Experimentally, NiCO3 (R-3c) has a volume of 9.05 Å³/atom (diffraction). Calculations on gaspéite (NiCO₃) with r2SCAN (remark: not the ground state) yield a volume per atom of 9 Å³ per atom.
With HSEsol, we obtain for Mo3CrN4 (space group C2/m) (at 5 GPa) a calculated band gap Eg of 0.0 eV.
Calculations on NbReSi4 (space group C2/m) (+2.4% biaxial strain in the (001) plane, other dimensions held) with PBE yield an average DOS within approximately ±0.2 eV of the Fermi level of 0.219 states/eV per atom, a strain energy of 23.34 meV atom⁻¹ and an average in-plane stress (tensile positive) of 10.74 GPa.
Calculations on NaLi₃Mn₂F₁₂ (space group No. 147) with r2SCAN yield a maximum atom-resolved spin moment of 2.820 Bohr magnetons.
With r2SCAN, we obtain for Ba₃MnTa₂O₉ (space group No. 164) a maximum atom-resolved spin moment of 4.520 Bohr magnetons.
With PET-OMat-S (machine-learned potential), we obtain for TaCuAl₁₀ (space group No. 148) a K0 of 92 GPa.
Calculations on Li₄CSe₆O (space group No. 157) with MACE-MPA-0 (machine-learned potential) (remark: doubtful: it relaxed to a cell whose proportions differ from the given one's by over 8%) yield a volume per atom of 19 Å³ per atom.
With RPBE, we obtain for HfCoNiSi₂ (space group No. 119) (+1.2% biaxial strain in the (110) plane) a net magnetic moment μ of 0.1 μ_B/atom.